[r²SCAN+rVV10 shifted to the HSE06 gap] I4 Li1 Tl1 (I-4): ordinary refractive index at 589 nm = 2.67, nc(589 nm) = 2.74
[r2SCAN meta-GGA] Cu1 N2 Ti4 Zn1 (P-6m2): resistivity–mean free path product along the worst axis = 40.6 ×10⁻¹⁶ Ω m²
[r²SCAN+rVV10] C10H8Cl2CuN2 (P-1): V/N = 10.7 Å³/atom; vs measured: volume 11.06 Å³/atom (120 K, diffraction)
[r2SCAN meta-GGA] Co2 Cr1 Mn1 (P4/mmm): Im ε_inter at ħω = 0.5 eV = 98, Im ε_inter at ħω = 0.75 eV = 61, Im ε_inter at ħω = 1 eV = 30, Im ε_inter at ħω = 1.25 eV = 22, Im ε_inter at ħω = 1.5 eV = 21, Im ε_inter at ħω = 2 eV = 20